First-principles data

Compound  Space group  Case  Theory  Remark  Result  measured
ZrTiN2  P4/mmm  ε_[001] = +0.5%, uniaxial  PBE  -  mean transverse normal strain -0.101 %  -
SnSiS2Se2  P2/m  -  HSE06@PBE  -  calculated band gap Eg 1.19 eV  -
Na3In  I4/mmm  at 6 GPa  PBEsol  -  N(E) within ~0.2 eV of EF 0.455 states/eV per atom; mean Fermi speed 6.411 10⁵ m/s  -
TiNbAlC  P-3m1  under uniaxial strain of +2.4% in the [1-100] direction, other dimensions fixed  LDA  -  mean distance to the closest neighbouring atom 2.307 Å; distance from niobium to the closest atom in its first coordination shell 2.154 Å; d_max from Nb to its first coordination shell 2.172 Å  -
TiNb  Pm-3m  -  rev-vdW-DF2  -  N(E) within ~0.4 eV of EF 1.743 states/eV per atom  -
rhombohedral NaNiO2  -  -  PBE  -  N(E) within ~0.2 eV of EF 0.545 states/eV per atom; mean Fermi speed 1.349 10⁵ m/s; spin polarization near EF 99.93 %; max. atomic spin moment ms 0.747 μ_B  NaNiO2 (monoclinic Jahn-Teller distorted layered structure, C2/m): ordered moment 1 μB (powder, for Ni, neutron diffraction)
SnSiO4  Cc  -  MACE-MPA-0+D3(BJ) (machine-learned potential)  without LO-TO splitting  ω_max(Γ) 1078 cm⁻¹  -
TiSiC2  R3m  under uniaxial strain of +1.6% in the [11-20] direction, other dimensions fixed  GLLB-SC  -  calculated direct band gap 2.490 eV  -
Fe2Ni5  R-3m  +1.5% biaxial strain in the (11-20) plane, other dimensions held  EAM (force field)  -  E_strain 6.692 meV/atom; ⟨σ∥⟩ (tension positive) 6.024 GPa  -
LaYO3  P3m1  -  PBE  -  calculated direct band gap 4.445 eV  -
PbY2ZrO6  I-42m  -  PBE  -  hole effective mass (harmonic mean over directions) 1.578 mₑ  -
HfNb2TaSi4  Pmm2  -  PET-MAD-S 1.6 (machine-learned potential)  without LO-TO splitting  ω_max(Γ) 392 cm⁻¹  -